DFT results

Sn₃SiO₈ (No. 115); HSE06 (remark: doubtful); hole effective mass (harmonic mean over directions) 3.182 m0
Ba3SrSnS5 (Cm); LDA (remark: doubtful); hole effective mass (harmonic mean over directions) 0.428 m0
Lu2SbPO8 (P-42m); r2SCAN (remark: doubtful); hole effective mass (harmonic mean over directions) 2.885 m0
Y₅ScN₆ (No. 12); r2SCAN; hole effective mass (harmonic mean over directions) 0.384 m0
ZnHgSe2 (Cm); HSE06; hole effective mass (harmonic mean over directions) 0.215 m0; energy of mixing ΔE_mix (reference states: ZnSe and HgSe, both in space group P63mc) 18.35 meV/atom
ZnP2 (Pna21); r²SCAN+D3(BJ); hole effective mass (harmonic mean over directions) 0.405 m0; vs experiment: ZnP2 (P21/c): hole mass 4.27 m_e (along a, exciton reflectivity and transmission spectra)
Tl₃AsSe₂S (No. 8); TASK (remark: doubtful); hole effective mass (harmonic mean over directions) 0.566 m0
Y₂AlGaO₆ (No. 14); HLE16; hole effective mass (harmonic mean over directions) 1.391 m0
CoFCl (No. 11), two-dimensional structure, N = 2 layers; r²SCAN+rVV10; hole effective mass (harmonic mean over directions) 5.274 m0; largest on-site spin moment 2.633 Bohr magnetons
Al2Ga4SeS5 (Cm); LDA; hole effective mass (harmonic mean over directions) 0.501 m0
Hf₃TiS₃Se₅ (No. 6), two-dimensional structure, layer number N = 1; r²SCAN+D3(BJ); hole effective mass (harmonic mean over directions) 0.187 m0
SrV₂O₆ (No. 12); r2SCAN; hole effective mass (harmonic mean over directions) 1.597 m0; G_Hill 47.54 GPa; Young's modulus (Voigt–Reuss–Hill average) 118.8 GPa; transverse wave speed cT in a polycrystalline solid 3.428 km/s; Debye characteristic temperature from elastic data 481.6 K